Simulation summary

At the vdW-DF-C09 level, In2GaP2As (I-4m2, tetragonal) shows a cell volume per atom of 25.0 Å3/atom.

At the MACE-MPA-0 (machine-learned potential) level, BeZnS2 (P-4m2, tetragonal) (under uniaxial strain of -3.6% in the [001] direction) shows a cell volume per atom of 17.0 Å3/atom.

At the r2SCAN level, α-Ti (P63/mmc) (at 3 GPa) shows a lowest zone-center optical phonon frequency (negative if imaginary) of 148.9 cm⁻¹.

At the MACE-MPA-0 (machine-learned potential) level, ZrNbN (P3m1, trigonal) shows a ΔEf of -1.03 eV/atom.

As measured, unstrained MgBe2N2 (P-3m1) has a volume of 7.70 Å³/atom (diffraction). According to PBEsol, MgBe2N2 (P-3m1, trigonal) (under uniaxial strain of +0.5% in the [0001] direction) has a cell volume per atom of 7.7 Å3/atom.

According to LDA (VWN), ordered Mg0.75Zn0.25O (Pm-3m, cubic) (biaxial ε∥ = -2%, (001) plane) has an electron effective mass of 0.29 m₀.

In the lab, unstrained YB2 (AlB2 type, P6/mmm) shows a resistivity of 39 μΩ cm (single crystal, in the basal plane). In the lab, unstrained YB2 (P6/mmm) shows a resistivity of 39 μΩ cm (298 K). At the r2SCAN level, AlB2-type yttrium diboride (biaxial ε∥ = -2.4%, (0001) plane) shows a phonon-induced electrical resistivity parallel to the basal plane at 300 K of 12.23 μΩ cm, a c-axis ρe-ph at 300 K of 14.98 μΩ cm, an EPC constant λ of 0.424 and a mean free path le of conduction electrons at 300 K of 10.13 nm.

As measured, PbSe (Fm-3m) has a volume of 28.71 Å³/atom (diffraction). According to PET-OMAD-S (machine-learned potential), rock-salt PbSe (Fm-3m) has a cell volume per atom of 28.4 Å3/atom.

Experimentally, unstrained NbN (Fm-3m) has a band gap of 0 eV (a metal, no gap). According to revPBE, delta′-niobium nitride (biaxial ε∥ = +2.4%, (0001) plane) has a theoretical band gap of 0.00 eV.

At the PET-OMAD-S (machine-learned potential) level, ordered Cs0.25K0.75I (Pm-3m, cubic) shows a transverse sound velocity vt of the polycrystalline aggregate of 1.216 km s⁻¹ and a Debye temperature from elastic constants of 112.3 K.

At the PBE level, LiPd (P-6m2) (remark: without LO-TO splitting) shows an ω_max(Γ) of 388 cm⁻¹.

According to LDA, barium aluminum tantalate (Fm-3m, cubic) has an electron effective mass of 0.77 m₀.